Simulation summary

## monoclinic HfPtSe3Te in Cm, #8
rVV10 results
atomic volume: 25.7 Å³/atom

## Zr6N6Te2S in P-31m
r2SCAN results
atomic volume: 16.1 Å³/atom

## tetragonal hafnium zirconate in I41/amd, #141
r2SCAN results
atomic volume: 10.8 Å³/atom

## ScHfZrZn3 in I4/mmm
PBEsol results
atomic volume: 17.7 Å³/atom

## IrSbAs in P21/c
r2SCAN results
atomic volume: 19.9 Å³/atom

## tetragonal Hf3Zr2C5 in I4/mmm, #139
SevenNet-0 (machine-learned potential) results
atomic volume: 12.8 Å³/atom

## orthorhombic CaGaAl2 in Pnma, #62
PBEsol results
atomic volume: 21.3 Å³/atom

## orthorhombic Zn2Mg2S3Se in Pmm2, #25
PET-OMat-S (machine-learned potential) results
atomic volume: 22.5 Å³/atom

## K2LiGaAs2 in Cmce
r²SCAN+rVV10+SOC results
atomic volume: 24.3 Å³/atom
experiment: volume 24.63 Å³/atom (diffraction)

## InGaAsSb in P2221
PET-MAD-S 1.6 (machine-learned potential) results
atomic volume: 28.6 Å³/atom

## InGeI3 in Cmcm
MACE-MPA-0 (machine-learned potential) results
atomic volume: 37.8 Å³/atom

## rhombohedral InAu2SbBi2 in R3m, #160
BLYP results
atomic volume: 30.7 Å³/atom